DFT results

r2SCAN meta-GGA predicts that SnGe3 (P-4m2) has a V/N of 26 Å³ per atom. optB86b-vdW gives AlLu (Pm-3m, #221) (+0.8% uniaxial strain along [001]) an electronic DOS in a window of about ±0.2 eV centered on the Fermi energy of 0.412 states/eV per atom, a mean Fermi velocity ⟨vF⟩ of 6.368 10⁵ m/s, an energy relative to the unstrained structure of 0.065 meV per atom and an axial stress under uniaxial loading (tensile positive) of 0.231 GPa. r2SCAN meta-GGA gives InAl3N4 (P3m1) (at 16 GPa) a calculated smallest valence-to-conduction band gap at the same k-point of 1.960 eV. r2SCAN meta-GGA gives Rh3Ta (R-3m, #166) a calculated electronic band gap of 0.0 eV. DFT (PBEsol) predicts that MnAgO2 (C2/m, #12) (remark: not the ground state) has a softest optical mode frequency at q = 0 (negative if unstable) of 80.95 cm^-1. DFT-LDA predicts that Na2H4O2BrI (Pmm2) (remark: doubtful: it includes the strain energy of another functional's geometry) has a formation enthalpy of -1.4 eV/atom. DFT (PBEsol) gives CoAlB (P4/nmm, #129) a basal-plane resistivity scaling figure of merit (ρ0λ) of 10.04 10⁻¹⁶ Ω m², a (ρλ)_c of 10.98 10⁻¹⁶ Ω m², a ν (Hill average) of 0.246, a longitudinal acoustic velocity (polycrystalline average) of 8.309 km s⁻¹, a transverse acoustic velocity vT in polycrystalline form of 4.824 km s⁻¹ and a Debye characteristic temperature from elastic data of 737.1 K. HSE06 hybrid DFT predicts that ErSF (P4/nmm, #129) (remark: not the ground state) has an electronic DOS in a window of about ±0.2 eV centered on the Fermi energy of 1.065 states/eV per atom, a spin polarization P close to the Fermi level of -97.15 % and a maximum atom-resolved spin moment of 2.858 Bohr magnetons. r2SCAN meta-GGA predicts that V2HfSrO8 (P-3m1, #164) has an electron effective mass of 1.26 m_0. r2SCAN meta-GGA gives Al3Cu3NbTa (P4mm, #99) (-1.5% biaxial strain in the (001) plane) an a of 3.787 Å, a unit-cell parameter c of 8.050 Å, a crystallographic density Dx of 7.844 g/cc, an average distance from each atom to its closest neighbor of 2.623 Å, a shortest Cu–neighbor distance in the first coordination shell of 2.552 Å and a distance from Cu to its farthest first-shell neighbor of 2.940 Å. Stillinger-Weber (force field) gives cubic HgTe (F-43m, #216) (+3% uniaxial strain along [111]) an energy relative to the unstrained structure of 4.359 meV per atom and an axial stress under uniaxial loading (tensile positive) of 1.403 GPa. DFT (PBEsol) predicts that VLuS4 (C2/c, #15) has a Debye characteristic temperature from elastic data of 318.9 K. SOGGA predicts that NiPtGeSi (Pmm2, #25) (at 2.5 GPa) (remark: without LO-TO splitting) has a highest optical phonon frequency at Γ of 401 cm^-1. DFT (PBEsol) predicts that CoCs2Cl6 (Fm-3m, #225) has a net spin moment of 0.1 μB per atom. HSE06 hybrid DFT predicts that Ga4AlAs3N2 (C2) (at 8 GPa) has a distance from Ga to its farthest first-shell neighbor of 1.977 Å and a ΔV/V of -6.307 %. BEEF-vdW gives Cd2CaSb2 (P-3m1, #164) (at 4 GPa) a V/N of 28 Å³ per atom. Experimentally, Cd2CaSb2 (P-3m1) at ambient pressure has a volume of 28.44 Å³/atom (diffraction). DFT (PBEsol) gives Sn5C (P-6m2) a V/N of 28 Å³ per atom. SOGGA11 predicts that Al6P5As (P-4m2, #115) has a formation enthalpy of -0.7 eV/atom. DFT (PBEsol) gives Cu2YMg (Fm-3m, #225) (on the lattice of MgYAu2) an electrical resistivity at 300 K of 40 micro-ohm cm. AM05 gives Ni2Fe4Ti3Hf3 (I4/mmm, #139) a V/N of 14 Å³ per atom. HSE06 hybrid DFT gives VHfWO6 (P312, #149) (remark: not the ground state; doubtful: it includes the strain energy of another functional's geometry) a formation enthalpy of -2.7 eV/atom. r2SCAN meta-GGA gives SnMn2Se4 (Cmmm, #65) (remark: without LO-TO splitting) a highest optical phonon frequency at Γ of 231 cm^-1. HSE06 hybrid DFT gives MoGa (Cmcm) an electronic DOS in a window of about ±0.2 eV centered on the Fermi energy of 0.603 states/eV per atom and a mean Fermi velocity ⟨vF⟩ of 4.716 10⁵ m/s. WC gives ZnBeS2 (P-4m2, #115) a hole conductivity effective mass (directional harmonic mean) of 0.432 m_0.